First-principles data

Compound	Symmetry	System	Method	Remark	Result	measured
Al2NP	P3m1	-	DFT (PBEsol)	-	C11 182.8 GPa; C13 67.37 GPa; C33 254.6 GPa; C44 48.74 GPa	-
selenium(IV) oxide (SeO₂)	Pmc2₁	-	PBE+D3(BJ)	-	calculated minimum direct band gap 3.743 eV	-
ZrTi4N5	Immm	-	r2SCAN meta-GGA	-	near-Fermi-level density of states (DOS, window half-width ≈ 0.2 eV) 0.416 states/eV per atom	-
domeykite (tricopper arsenide)	-	-1.5% uniaxial strain along [001]	DFT-LDA	-	near-Fermi-level density of states (DOS, window half-width ≈ 0.4 eV) 0.245 states/eV per atom; strain energy 1.030 meV per atom; uniaxial stress (+ tensile, − compressive) -1.593 GPa	-
Sr2WReO6	Fm-3m	-	SCAN	-	calculated E_gap 0.00 eV	-
SnSiO₄	C222₁	-	SevenNet-l3i5 (machine-learned potential)	-	cell volume per atom 17.5 Å³ per atom	-
4H-silicon carbide	-	-	SevenNet-l3i5 (machine-learned potential)	-	E − E(R3m) 1.28 meV per atom	-
PbGeO₂	P4/nmm	-	DFT-LDA	-	calculated E_gap 1.19 eV	-
Hg₃S₂Se	P31m	-	PET-OMat-S (machine-learned potential)	-	C44 13.29 GPa; Poisson's ratio (Voigt–Reuss–Hill average) 0.351; polycrystalline longitudinal sound velocity 2.999 km s⁻¹; polycrystalline shear wave velocity 1.439 km s⁻¹; Debye temperature from elastic constants 158.1 K	-
TaNbMo2Co8	P3m1	-1% uniaxial strain along [1-100]	DFT (PBEsol)	doubtful	total magnetic moment per atom 0.08 μB per atom	-
WMoTe₄	P2₁/m	+1.6% biaxial strain in the (001) plane	DFT (PBEsol)	-	near-Fermi-level density of states (DOS, window half-width ≈ 0.4 eV) 0.349 states/eV per atom	-
CuBe₂As₂	P-3m1	-	PW91	-	near-Fermi-level density of states (DOS, window half-width ≈ 0.2 eV) 0.279 states/eV per atom	-
ZrTaAlC	P63mc	-	DFT (PBEsol)	doubtful: it includes the strain energy of another functional's geometry	total energy with respect to the P-3m1-ordered phase -40.32 meV per atom	-
brookite titania	Pbca	-	rigid-ion Morse (force field)	-	cell volume per atom 10.8 Å³ per atom	volume 10.72 Å³/atom (diffraction)
MgZnO₂	Cm	+2.4% uniaxial strain along [010]	r2SCAN meta-GGA	-	orientationally averaged effective hole mass (harmonic average) 1.053 mₑ; strain energy 2.429 meV per atom; uniaxial stress (+ tensile, − compressive) 2.754 GPa	-
2H-SiGe	-	-	revPBE	-	cell volume per atom 22.4 Å³ per atom	-
Sc2SeTe2	R-3m	-	DFT (PBE)	-	near-Fermi-level density of states (DOS, window half-width ≈ 0.2 eV) 0.114 states/eV per atom	-
Rb2PdAgF6	I4/mmm	-3% uniaxial strain along [001], other dimensions held	PET-MAD-S 1.6 (machine-learned potential)	-	strain energy 5.613 meV per atom; uniaxial stress (+ tensile, − compressive) -3.969 GPa	-
LuNbO4	P-4m2	-	MACE-MPA-0+D3(BJ) (machine-learned potential)	-	cell volume per atom 11.1 Å³ per atom	-
K4NaCrO4	Pmmn	-	PBE+U	-	largest on-site spin moment 2.850 μ_B	-
V₂Mo₂Ge₃Si₅	Amm2	-	r2SCAN meta-GGA	-	E_f -0.27 eV per atom	-
Sc₂Ni₄Al₃C₃	Cmcm	-	DFT (PBE)	-	cell volume per atom 12.2 Å³ per atom	-
Zn₂GeTe₃	P3m1	-	PET-MAD-S 1.6 (machine-learned potential)	doubtful: it includes the strain energy of another functional's geometry	E_f -0.31 eV per atom	-
CSi₂	P3m1	-	r2SCAN meta-GGA	-	near-Fermi-level density of states (DOS, window half-width ≈ 0.2 eV) 0.172 states/eV per atom	-
Ag3AsS3	C2/c	-1% uniaxial strain along [001]	r2SCAN meta-GGA	-	longest Ag–neighbour distance in the first coordination sphere 2.589 Å; average lateral strain 0.357 %	-
sodium hydroxide (NaOH)	P2₁/m	-	PBE+D3(BJ)	without LO-TO splitting	highest Γ-point phonon frequency 3688 cm^-1	-
CaBi2Pb	P4/mmm	on the lattice of LaBi2Pb	DFT (PBEsol)	-	calculated E_gap 0.00 eV	-
GeSnSeTe	P-6m2	-	r2SCAN+rVV10	-	unit-cell parameter a 3.887 Å; cell parameter along the c axis 20.99 Å; ρ 4.812 g/cm3; mean nearest-neighbour distance 2.726 Å	-
Zr₃Sn₃N₈	Imm2	-	DFT (PBE)	-	E_f -0.55 eV per atom	-
1T-LiTiS2	P-3m1	-	DFT (PBE)	doubtful: it includes the strain energy of another functional's geometry	E_f -1.53 eV per atom	-
BaGe₂P₂	I4/mmm	-	PET-MAD-S 1.6 (machine-learned potential)	-	cell volume per atom 23.9 Å³ per atom	BaGe2P2 (P42mc): volume 24.66 Å³/atom (diffraction)
W2MoReS8	P3m1	+1.2% uniaxial strain along [11-20]	PBE+D3(BJ)	-	near-Fermi-level density of states (DOS, window half-width ≈ 0.4 eV) 0.253 states/eV per atom; strain energy 1.381 meV per atom; uniaxial stress (+ tensile, − compressive) 2.060 GPa	-